Computed values

r2SCAN run on rhombohedral K3Ag3SbAs (space group R3m), pressure: 3 GPa finished: calculated smallest direct gap = 1.191 eV
r2SCAN run on trigonal Ru3Co4Sn2 (space group P-3m1), constrained to the Fe3Co4Sn2 lattice finished: density of states within about 0.2 eV of the Fermi level = 0.945 states/eV per atom, spin polarisation near the Fermi level = -24.40 %, largest spin moment on one atom = 1.716 μB
TASK run on orthorhombic CClN (space group Pmmn), pressure: 1.5 GPa finished: electron effective mass = 1.07 electron masses
MS-PBEl run on tetragonal triuranium silicide (U3Si) (space group I4/mmm), initial structure: Fmmm finished: volume = 18.2 Å³ per atom; vs expt.: U3Si (Pm-3m): volume 20.52 Å³/atom (diffraction)
HSE06 run on LiNbO3-type ZnSnO3 (space group R3c), +0.75% biaxial strain in the (11-20) plane finished: calculated band gap = 3.05 eV; vs expt.: unstrained ZnSnO3 (R3c): band gap 3.4 eV
PET-OMat-S (machine-learned potential) run on orthorhombic HfMo5 (space group Cmmm) finished: volume = 16.5 Å³ per atom
LDA run on triclinic C18H12N2Se2 (space group P-1), pressure: 6 GPa finished: density of states within about 0.4 eV of the Fermi level = 0.056 states/eV per atom
PBEsol run on monoclinic Ca2BiNbO6 (space group C2/m), -2% [010] uniaxial strain finished: volume = 13.6 Å³ per atom